[Tersoff (force field)] GeSi₂ (P3m1, No. 156), -1.6% biaxial strain in the (11-20) plane: mean atomic volume = 20.4 Å³/atom
[DFT-LDA] Na₂MgCd (P6₃/mmc, No. 194), +3% uniaxial strain along [1-100]: mean atomic volume = 26.0 Å³/atom
[PET-OMat-S (machine-learned potential)] Sr₂SbNbO₆ (P4/mmm, No. 123): mean atomic volume = 14.7 Å³/atom
[MACE-MPA-0 (machine-learned potential)] EuIn2As2 (P63/mmc), +1% uniaxial strain along [1-100]: mean atomic volume = 28.7 Å³/atom; vs expt.: unstrained EuIn2As2 (P63/mmc): volume 27.42 Å³/atom (90 K, diffraction)
[GGA-PBEsol] TiV₃O₆ (R3, No. 146), +0.5% biaxial strain in the (0001) plane: mean atomic volume = 9.7 Å³/atom
[PET-OMat-S (machine-learned potential)] SC16 GaAs (Pa-3): mean atomic volume = 21.9 Å³/atom; vs expt.: GaAs (F-43m): volume 22.59 Å³/atom (diffraction)
[PET-OMat-S (machine-learned potential)] HfZr2WF12 (R-3m), -1.5% uniaxial strain along [1-100]: mean atomic volume = 18.8 Å³/atom
[PET-MAD-S 1.6 (machine-learned potential)] Nb₂S₅ (Pbam, No. 55): mean atomic volume = 27.5 Å³/atom
[GGA-PBE] HfZrNbN₃ (P3̄m1, No. 164), +2% uniaxial strain along [11-20]: mean atomic volume = 11.6 Å³/atom
[Stillinger-Weber (force field)] Zn₄SSe₂Te (Pmm2, No. 25), -2% uniaxial strain along [100]: mean atomic volume = 23.4 Å³/atom
[MACE-MPA-0 (machine-learned potential)] RhAl5 (Amm2): mean atomic volume = 15.0 Å³/atom
[PET-OMat-S (machine-learned potential)] VCuBr2F (P2/m): mean atomic volume = 21.5 Å³/atom